First-principles data

crystal	symmetry	theory	volume [A^3/atom]	measured
CdHgS2	R3m	PBE	27	-
TlTe	I4/mcm	PBE	34	volume = 32.37 Å³/atom (diffraction)
Tb3Co5Si	Imma	PBE	16	-
CoCuGaSb	Pmc21	SevenNet-l3i5 (machine-learned potential)	16	-